First-principles data

hexagonal LiYSn in P6<sub>3</sub>/mmc
functional: r2SCAN meta-GGA
K<sub>0</sub>: 56 GPa

tetragonal HfCO<sub>4</sub> in I4<sub>1</sub>/amd
functional: DFT (PBE)
K<sub>0</sub>: 207 GPa

monoclinic Cu<sub>11</sub>O<sub>6</sub> in C2/m
functional: r2SCAN meta-GGA
computed E<sub>g</sub>: 0.00 eV

LiAlMo4O8 in F-43m
functional: r²SCAN+U
mean atomic volume: 10.7 Å³ per atom

ilmenite-type CdGeO<sub>3</sub>
functional: r2SCAN meta-GGA
mean atomic volume: 11.3 Å³ per atom
observed: CdGeO3 (C2/c): volume = 12.98 Å³/atom (diffraction)

tetragonal Cu1 O6 Sr2 Te1 in I4/m, #87
functional: r2SCAN meta-GGA
K<sub>0</sub>: 133 GPa

monoclinic TlMoCl<sub>3</sub> in P2<sub>1</sub>/m
functional: r²SCAN+U+rVV10
ρ: 4.92 g/cm3
signed distance to the hull of all other phases (positive above): 155 meV/atom

monoclinic CoFe<sub>3</sub>O<sub>6</sub> in Cm
functional: HSE06 hybrid DFT
computed E<sub>g</sub>: 2.65 eV

monoclinic C<sub>5</sub>H<sub>6</sub>OS<sub>2</sub> in P2<sub>1</sub>
functional: r²SCAN+D4
formation energy per atom: -0.11 eV atom⁻¹

Ga2SbAs in I-42d
functional: r²SCANh
mean atomic volume: 25.4 Å³ per atom

orthorhombic LiMnO<sub>2</sub> in Pnma
functional: r²SCAN+U+rVV10
formation energy per atom: -2.12 eV atom⁻¹
observed: LiMnO2 (Pmmn): formation enthalpy = -839.4 kJ/mol (powder, 300 K)

tetragonal KAg<sub>2</sub>NbS<sub>4</sub> in I-42m
functional: HSEsol
formation energy per atom: -0.78 eV atom⁻¹

monoclinic HfFe<sub>6</sub>Ga<sub>6</sub> in C2/m
functional: r2SCAN meta-GGA
net magnetic moment μ: 1.04 μ_B/atom

monoclinic Rb<sub>2</sub>CuInCl<sub>6</sub> in Cc, non-spin-polarized
functional: HSEsol
computed E<sub>g</sub>: 2.58 eV

trigonal Zr<sub>3</sub>S<sub>2</sub>Cl<sub>6</sub> in P-3m1
functional: DFT (PBEsol)
formation energy per atom: -1.79 eV atom⁻¹

rhombohedral Li<sub>2</sub>Mn(OH)<sub>6</sub> in R3
functional: r²SCAN+rVV10
formation energy per atom: -1.52 eV atom⁻¹

CoF4 in Cmce
functional: r2SCAN meta-GGA
max. atomic moment: 2.11 μ_B
J<sub>s</sub>: 0.00 T
ferromagnetic stabilization energy relative to the lowest competing magnetic order: -25 meV per magnetic atom

TiV2I6 in P-31m
functional: r²SCAN+U+rVV10
ρ: 5.06 g/cm3
signed distance to the hull of all other phases (positive above): 1 meV/atom

Sc6Tl2B in P-3m1
functional: r2SCAN meta-GGA
formation energy per atom: -0.36 eV atom⁻¹

tetragonal Li<sub>2</sub>SeCl<sub>6</sub> in P4<sub>2</sub>/mnm
functional: r²SCAN+rVV10
ρ: 2.64 g/cm3
signed distance to the hull of all other phases (positive above): 62 meV/atom
atomization energy per atom: 2.71 eV atom⁻¹

hexagonal Li<sub>6</sub>B<sub>5</sub>C<sub>7</sub> in P-62m
functional: DFT (PBE)
formation energy per atom: -0.31 eV atom⁻¹

tetragonal Cu<sub>3</sub>PS<sub>4</sub> in I-42m
functional: r²SCAN+rVV10
ρ: 4.28 g/cm3
signed distance to the hull of all other phases (positive above): 7 meV/atom
atomization energy per atom: 3.90 eV atom⁻¹

tetragonal MnMoO<sub>4</sub> in I4<sub>1</sub>/a
functional: r²SCAN+U
net magnetic moment μ: 0.00 μ_B/atom

tetragonal BaIrPtGe<sub>2</sub> in P4/nmm
functional: r2SCAN meta-GGA
net magnetic moment μ: 0.00 μ_B/atom